{"formula": "monoclinic Mg2GeSiN4", "sg": "#7", "xc": "DFT-LDA", "hole effective mass mh* harmonically averaged over directions [m0]": 1.528, "G_VRH [GPa]": 96.74, "Young's modulus (Voigt–Reuss–Hill average) [GPa]": 245.6}
{"formula": "BiSbSe2Te", "case": "sheet, -2% biaxial strain in its plane", "xc": "DFT (PBEsol)", "ionisation energy [eV]": 5.42}
{"formula": "hexagonal VFeB", "sg": "#189", "xc": "DFT (PBEsol)", "cell volume per atom [Å³ per atom]": 9.2}
{"formula": "trigonal InGaN2", "sg": "#156", "case": "pressure: 6 GPa", "xc": "PET-OMAD-S (machine-learned potential)", "minimum optical phonon frequency ω_min at the Γ point (imaginary modes negative) [cm^-1]": 94.43}
{"formula": "monoclinic Pt3PdGeSi3", "sg": "#6", "xc": "DFT (PBEsol)", "cell volume per atom [Å³ per atom]": 15.2}
{"formula": "ferroelectric lithium niobate", "sg": "#161", "case": "uniaxial strain ε = -1% along [1-100]", "xc": "AM05", "remark": "doubtful", "average electron effective mass [m0]": 1.09}
{"formula": "Sr", "sg": "Im-3m", "experiment": "Sr (Fm-3m): volume 56.32 Å³/atom (diffraction)", "xc": "DFT (PBE)", "cell volume per atom [Å³ per atom]": 53.6}
{"formula": "Ta3VO10", "sg": "Amm2", "case": "-1.6% biaxial strain in the (001) plane", "xc": "DFT (PBEsol)", "cell volume per atom [Å³ per atom]": 15.9}
{"formula": "monoclinic Zn2PbBi", "sg": "#6", "xc": "MACE-MPA-0 (machine-learned potential)", "remark": "doubtful", "formation energy per atom [eV/atom]": 0.10}
{"formula": "trigonal Ge5Si3", "sg": "#156", "xc": "DFT (PBE)", "hole effective mass mh* harmonically averaged over directions [m0]": 0.101}
{"formula": "orthorhombic ZrTiO4 (zirconium titanate)", "sg": "#30", "experiment": "ZrTiO4 (orthorhombic, Pbcn): density 5.15 g/cm³ (theoretical density from unit cell)", "xc": "DFT (PBEsol)", "a [angstrom]": 5.004, "length of lattice vector b [angstrom]": 4.810, "unit-cell edge length c [angstrom]": 5.594, "density [g cm⁻³]": 5.009, "average nearest-neighbor distance [angstrom]": 1.908}
{"formula": "tetragonal Ag6InSn", "sg": "#123", "xc": "rSCAN", "remark": "doubtful", "mean density of states in a window of roughly ±0.2 eV centred on EF [states/eV per atom]": 0.330}